DFT results

When orthorhombic LaNi4Si [Cmmm, No. 65] is calculated with MACE-MPA-0 (machine-learned potential), the volume is 14.4 Å^3/atom.
We ran DFT (PBEsol) on tetragonal GaNi5P [P4/mmm, No. 123] and found that its volume is 11.2 Å^3/atom.
We ran r2SCAN+D3(BJ) on monoclinic I4KSb [C2/m, No. 12] and found that its volume is 42.9 Å^3/atom.
In the lab, O2Ti (P42/mnm) shows a volume of 10.41 Å³/atom (diffraction). We ran DFT (r2SCAN) on hexagonal O2Ti [P63/mmc, No. 194] and found that its volume is 24.3 Å^3/atom.
When SmAg2Ge2 [I4/mmm] (+2% biaxial strain in the (001) plane) is calculated with DFT (PBEsol), the volume is 20.3 Å^3/atom.
In experiments on unstrained CdTe (F-43m), the volume is 34.01 Å³/atom (diffraction). When rock-salt CdTe [Fm-3m, No. 225] ((111) in-plane biaxial strain of +1.5%) is calculated with DFT (PBEsol), the volume is 27.1 Å^3/atom.
When MgGe2 [I4/mmm] is calculated with DFT (r2SCAN), the volume is 19.0 Å^3/atom.
When rhombohedral GePb4Se4Te [R3m, No. 160] is calculated with DFT (PBEsol), the volume is 27.9 Å^3/atom.
When monoclinic Ag10AlCd [C2/m, No. 12] ((010) in-plane biaxial strain of -1.5%) is calculated with DFT (PBEsol), the volume is 16.5 Å^3/atom.
When monoclinic S3Se3VW2 [Cm, No. 8] ((100) in-plane biaxial strain of -1.5%) is calculated with r2SCAN+D3(BJ), the volume is 18.6 Å^3/atom.
In the lab, unstrained O2Pb (P42/mnm) shows a volume of 13.88 Å³/atom (diffraction). We ran CHGNet 0.3.0 (machine-learned potential) on β-O2Pb ((001) in-plane biaxial strain of +3%) and found that its volume is 15.3 Å^3/atom.
In experiments on ZnSnAs2 (I-42d), the volume is 25.04 Å³/atom (diffraction). When ZnSnAs2 [Cm] is calculated with DFT (PBEsol) (remark: doubtful: it relaxed to a cell whose proportions differ from the given one's by over 8%), the volume is 25.0 Å^3/atom.